Calculated properties

Compound; Symmetry; Case; Theory; Remark; Result; experiment
CaMn2Bi2; P-3m1; -; r2SCAN; -; "ρ 6.69 g/cm^3; E_hull (compound itself excluded from the hull) -12 meV atom⁻¹; cohesive energy 3.04 eV atom⁻¹"; -
rhombohedral CGd4N2Se; R-3m; -; r2SCAN; -; "ρ 8.57 g/cm^3; cohesive energy 5.95 eV atom⁻¹; Fermi-level density of states 0.089 per eV per atom"; -
Pb2BiVO6; P21/c; -; r2SCAN+rVV10; -; total magnetic moment per atom 0.00 μB per atom; -
Hf14Sn; R-3; -; r2SCAN; -; V/N 22.3 Å3/atom; -
orthorhombic sodium lead iodide Na2PbI4; Cmmm; -; HSE06; -; calculated minimum direct energy gap 3.74 eV; -
SnTaS2; P63/mmc; -; PBE; -; "ρ 7.07 g/cm^3; E_hull (compound itself excluded from the hull) -2 meV atom⁻¹; cohesive energy 5.22 eV atom⁻¹; Fermi-level density of states 0.27 per eV per atom"; density = 7.31 g/cm³ (density from cell, neutron powder diffraction)
Zr2Mn4BeN2; I4mm; -; r2SCAN+rVV10; -; calculated energy band gap 0.00 eV; -
cubic manganese cobalt ruthenium antimonide MnCoRuSb; F-43m; -; r2SCAN; -; calculated energy band gap 0.00 eV; -
cubic Ra2AuBi intermetallic; Fm-3m; -; r2SCAN+rVV10; -; V/N 38.2 Å3/atom; -
ScNbOs2; Fm-3m; (110) surface; r2SCAN; -; surface energy 2.75 J m-2; -
hexagonal PaIr2Ga intermetallic; P6_3/mmc; -; r2SCAN; -; total magnetic moment per atom 0.00 μB per atom; -
monoclinic calcium iron oxide Ca2Fe5O10; C2/m; -; r2SCAN+U+rVV10; -; V/N 12.3 Å3/atom; -
orthorhombic thallium iron vanadium fluoride Tl2FeVF6; Immm; -; r2SCAN+U; -; V/N 14.7 Å3/atom; -
tetragonal B2Mo5P; I4/mcm; -; PBE; -; total magnetic moment per atom 0.00 μB per atom; -
monoclinic nickel zinc boride Ni9Zn7B4; Cm; -; r2SCAN; -; Ni d-band mismatch vs. Pd (occupied states) 0.23 eV; -
cubic CaYNi4 intermetallic; F-43m; -; r2SCAN; the magnetic order is undecided; "largest atom-resolved magnetic moment 0.11 Bohr magnetons; saturation magnetisation μ_0M_s 0.04 T; absolute spin polarisation at the Fermi level 28 %; energy by which FM order is favored over the best competing order 0.0 meV per magnetic atom"; -
orthorhombic tin chloride SnCl2; Pmn2_1; -; r2SCAN+rVV10; -; "ρ 3.68 g/cm^3; cohesive energy 3.21 eV atom⁻¹"; "SnCl2 (Pnma): cohesive energy = 870.6 kJ/mol (standard enthalpy of atomisation at 298 K); SnCl2 (orthorhombic, Pnma): density = 3.9 g/cm³"
hexagonal barium zirconium telluride Ba3ZrTe5; P6_3/mcm; -; PBE; -; total magnetic moment per atom 0.00 μB per atom; -
trigonal ClN7O25Zn4; P3; -; r2SCAN+rVV10; -; total magnetic moment per atom 0.00 μB per atom; -
orthorhombic iron selenide Fe3Se4; Pmm2; -; HSE06; -; calculated energy band gap 1.23 eV; Fe3Se4 (C2/m): band gap = 0 eV (metallic, no gap)
monoclinic sodium cobalt oxide Na2CoO3; C2/m; -; a learned potential, on a structure that the potential relaxed and DFT didn't; -; "MLIP-relaxed volume (no DFT relaxation) 10.03 Å3/atom; ΔE_f with both energy and relaxation from an ML potential instead of DFT -1.442 eV atom⁻¹; MLP-predicted formation energy with respect to competing phases for a structure relaxed by the MLP only, without DFT 60 meV atom⁻¹"; -
tetragonal rubidium chromium vanadium fluoride Rb2CrVF6; P4/mmm; -; r2SCAN+U; -; V/N 14.8 Å3/atom; -
monoclinic FI3Mn2; C2; -; r2SCAN+U+rVV10; -; formation energy from the elements -1.26 eV atom⁻¹; -
monoclinic Cl5Fe2LiO; Cm; -; r2SCAN+U+rVV10; -; ρ 2.97 g/cm^3; -
monoclinic bismuth cadmium sulfide Bi2CdS4; C2/m; -; DD-RSH-CAM with spin-orbit coupling; -; calculated smallest vertical gap relative to the band gap E_g, both from DD-RSH-CAM 0.17 eV; -
monoclinic rubidium chromium iodide RbCrI3; C2/c; -; r2SCAN+rVV10; -; "ρ 4.55 g/cm^3; E_hull (compound itself excluded from the hull) 5 meV atom⁻¹; cohesive energy 2.82 eV atom⁻¹"; -
tetragonal Ti10Al9 intermetallic; I4/mmm; -; r2SCAN; -; formation energy from the elements -0.42 eV atom⁻¹; -
CaSb2O4; C2/m; -; HSE06; -; calculated minimum direct energy gap 4.02 eV; -
antiperovskite HgMn3N; -; -; r2SCAN; -; V/N 13.8 Å3/atom; -
Fr2CdSnPo4; C2/c; -; r2SCAN+rVV10; -; formation energy from the elements -0.60 eV atom⁻¹; -
monoclinic lithium iron indium oxide Li3FeIn2O6; C2/m; -; r2SCAN+U; -; "largest atom-resolved magnetic moment 4.03 Bohr magnetons; saturation magnetisation μ_0M_s 0.00 T; energy by which FM order is favored over the best competing order -3 meV per magnetic atom"; -
orthorhombic potassium manganese iron sulfide K2Mn2FeS4; Ibam; -; r2SCAN+rVV10; -; V/N 22.0 Å3/atom; -